Formula	Space group	System	Functional	Remark	Result	observed
RbGa2Al5O2N6	No. 119	-	r2SCAN+rVV10	-	bulk elastic modulus 157 GPa	-
RbKTi4W10Bi2	No. 99	-	r2SCAN+rVV10	-	net spin moment 0.00 μB/atom	-
Ca2BiI	No. 15	-	r²SCAN	-	bulk elastic modulus 27 GPa	-
Zr4SnB2N2	No. 156	-	r²SCAN	-	crystallographic density Dx 7.16 g/cc; energy relative to competing phases 17 meV/atom; cohesive energy per atom 6.65 eV per atom; total DOS at the Fermi energy 0.14 per eV per atom	-
Ge3N4	P31c	-	HSE06	-	E_form -0.09 eV per atom	Ge3N4 (phase not stated): formation enthalpy = -65.3 kJ/mol (298 K)
La2SnSb2Se3	P4/nmm	-	PBEsol	-	calculated electronic band gap 0.00 eV	-
Zn28PdO30	No. 143	-	r²SCAN	-	bulk elastic modulus 142 GPa	-
Tl4Pa5O15	P4/mmm	-	r²SCAN	-	volume per atom 17.2 Å³ per atom	-
ScHf3P4	No. 221	compare: mixture	PBEsol against the same mixture relaxed again	-	PBEsol energy relative to the mixture of competing phases 37 meV/atom	-
CrPO4	C2/m	-	r²SCAN	-	E_form -2.38 eV per atom	-
Ra2Ba2O(O2)3	P4/nmm	-	r2SCAN+rVV10	-	bulk elastic modulus 76 GPa	-
AgMg8Cd7Te16	Pm	(100) surface, slab: large	the study of adsorption in BEEF-vdW (on RPBE's structures)	-	Bayesian error estimate σ for the adsorption energy of chlorine (BEEF-vdW) 0.17 eV	-
yttrium pyrogermanate	No. 12	-	G0W0 from r2SCAN (with r2SCAN's spin-orbit coupling added)	-	calculated min. direct gap (G0W0, incl. SOC) 6.79 eV; smallest vertical gap minus band gap by single-shot GW including spin-orbit effects 0.00 eV	-
CsBaAu3	No. 59	-	r²SCAN	-	volume per atom 30.4 Å³ per atom	-
RbGaC9Te2	Pmna	-	r2SCAN+rVV10	-	crystallographic density Dx 3.42 g/cc; energy relative to competing phases 49 meV/atom; cohesive energy per atom 6.23 eV per atom; total DOS at the Fermi energy 0.01 per eV per atom	-
ScInS3	No. 62	-	HSE06	-	calculated min. direct gap 3.39 eV; calculated band gap including spin-orbit coupling 3.18 eV	-
(010) TiCuGaGe surface	No. 47	-	r²SCAN	-	specific surface energy 1.29 J m⁻²	-
CdCN2	R-3m	-	r²SCAN	-	net spin moment 0.00 μB/atom	-
RbAlAs2S5	No. 1	-	r²SCAN	-	crystallographic density Dx 2.91 g/cc; energy relative to competing phases 1 meV/atom; cohesive energy per atom 3.53 eV per atom	-
boron subphosphide	No. 166	-	r²SCAN	-	net spin moment 0.00 μB/atom	-
GaAsO4	Imma	-	HSE06	-	calculated electronic band gap 3.66 eV	-
(001) W5RuOsIr5 surface	No. 10	slab: large	RPBE	-	adsorption energy of atomic nitrogen at the GGA-RPBE level -1.24 eV; adsorption energy of atomic oxygen at the GGA-RPBE level -0.47 eV; DFT-RPBE ΔΔE_ads(N − O) -0.78 eV	-
Ti3Ni2Si3	Cmcm	-	r²SCAN	-	net spin moment 0.00 μB/atom	-
vanadium(V) oxide	No. 62	-	r²SCAN	-	volume per atom 12.9 Å³ per atom	V2O5 (Pmmn): volume = 12.91 Å³/atom (diffraction)
Ti26Ta3Nb3N32	No. 160	-	r²SCAN	-	crystallographic density Dx 6.70 g/cc; energy relative to competing phases 50 meV/atom; cohesive energy per atom 6.75 eV per atom; total DOS at the Fermi energy 0.41 per eV per atom	-
Cu3Cd2Zn2Al3Te8Se2	No. 5	-	r²SCAN	-	energy relative to competing phases 33 meV/atom	-
Mg2CdAs2	P-3m1	-	r²SCAN	-	volume per atom 21.9 Å³ per atom	-
Hf6Zr7AsN12	No. 187	-	r²SCAN	-	net spin moment 0.00 μB/atom	-
(100) Sr2TaN3 surface	No. 36	-	r²SCAN	on (100), with the saddle 0.11 eV below the gas	r2SCAN activation energy for H2 dissociation from the gas phase 0 eV	-
Hg2ScIn3Sn2S12	C2/m	-	r2SCAN+rVV10	-	bulk elastic modulus 59 GPa	-
rock salt sodium fluoride	-	-	r²SCAN	-	crystallographic density Dx 2.91 g/cc; energy relative to competing phases -626 meV/atom; cohesive energy per atom 3.94 eV per atom	density = 2.804 g/cm³ (cubic, single crystal, 300 K), cohesive energy = 760 kJ/mol, or 3.94 eV per atom (atomization energy of the solid, per formula unit)
KScOF2	No. 123	-	r²SCAN	-	E_form -3.55 eV per atom	-